Calculations on an oxygen-for-nitrogen substitution (site 3 of 8) in Sc3InAl4N8 in Pm, monoclinic (with 4.17% oxygen) with LDA yield a calculated widest gap in the density of states around EF of 1.981 eV and a calculated electronic gap between occupied and empty levels of 0.000 eV.

With r2SCAN+rVV10, we obtain for a lead-for-indium substitution in In6Ga2PtO8 in Fm-3m, cubic (sublattice concentration 1/12) (remark: doubtful: the moment doesn't fit the electron count, so bands are partly filled on this k-mesh) a calculated widest gap in the density of states around EF of 0.495 eV and a calculated electronic gap between occupied and empty levels of 0.000 eV.

With r2SCAN, we obtain for a phosphorus-for-nitrogen substitution (site 4 of 5) in ScInAl2N4 in R-3m, rhombohedral (with 3.12% phosphorus) a calculated widest gap in the density of states around EF of 1.306 eV and a calculated electronic gap between occupied and empty levels of 1.306 eV.

With HSE06+D3(BJ), we obtain for Se2S in P2_1, monoclinic a calculated widest gap in the density of states around EF of 2.291 eV and a calculated electronic gap between occupied and empty levels of 2.291 eV.

Calculations on Cd5HgS4Te2 in P1 with r2SCAN50 (remark: doubtful) yield a calculated widest gap in the density of states around EF of 2.959 eV and a calculated electronic gap between occupied and empty levels of 2.959 eV.

Calculations on an aluminum-for-tin substitution in Pb4SnS4Se in C2, monoclinic (sublattice concentration 1/5) with HSE06 (remark: doubtful: the cells may differ in a second way, such as a distortion that only some of them made, so their differences needn't come from the stated change) yield a calculated widest gap in the density of states around EF of 0.868 eV.

Experiment gives NaTePO5 (P-1) a band gap of 3.83 eV (powder, 298 K, UV-vis-NIR diffuse reflectance). Calculations on NaTePO5 in P-1, triclinic with HSE06 yield a calculated widest gap in the density of states around EF of 5.223 eV and a calculated electronic gap between occupied and empty levels of 5.223 eV.

Calculations on Se substituting for S in a sheet of ZrS2 (2.08% Se) with HSE06 yield a calculated widest gap in the density of states around EF of 2.015 eV and a calculated electronic gap between occupied and empty levels of 2.015 eV.

With r2SCAN+D3(BJ)-ATM, we obtain for Be2SnSiP4 in I-4, tetragonal a calculated widest gap in the density of states around EF of 1.156 eV and a calculated electronic gap between occupied and empty levels of 1.156 eV.

Calculations on Sr3Al2As4 in C2/c with PBEsol yield a calculated widest gap in the density of states around EF of 1.093 eV and a calculated electronic gap between occupied and empty levels of 1.093 eV.

Calculations on In substituting for Ga (site 3 of 3) in Ga3B2P5 in R3m (1 in 9) with HSE06 yield a calculated widest gap in the density of states around EF of 1.266 eV and a calculated electronic gap between occupied and empty levels of 1.266 eV.

With vdW-DF-C09, we obtain for a neutral germanium-on-tellurium antisite defect (site 6 of 7) in Ge2Sb4STe7 in Pm, monoclinic (28-site supercell) a calculated widest gap in the density of states around EF of 0.299 eV and a calculated electronic gap between occupied and empty levels of 0.000 eV.

Calculations on Ga substituting for Al (site 2 of 2) in MgAl4O7 in C2/c (1 in 16) with PBEsol yield a calculated widest gap in the density of states around EF of 4.087 eV and a calculated electronic gap between occupied and empty levels of 4.087 eV.

With PBEsol, we obtain for the neutral cadmium vacancy in Pb2CdS3 in P-3m1, trigonal (24-site supercell) a calculated widest gap in the density of states around EF of 0.467 eV and a calculated electronic gap between occupied and empty levels of 0.000 eV.

With DD-PBE0, we obtain for a neutral Mg vacancy in MgZn2S3 in I-4m2 (30-atom cell) a calculated widest gap in the density of states around EF of 2.801 eV, a calculated electronic gap between occupied and empty levels of 0.597 eV, a net spin magnetisation per cell of 2 Bohr magnetons and a maximum local spin moment of 0.300 Bohr magnetons.

Calculations on a magnesium-for-aluminum substitution (site 2 of 4) in Ga2Al4AsSb5 in P3m1, trigonal (sublattice concentration 1/16) with DSH (remark: doubtful) yield a calculated widest gap in the density of states around EF of 0.587 eV, a net spin magnetisation per cell of 0.000 Bohr magnetons and a maximum local spin moment of 0.000 Bohr magnetons.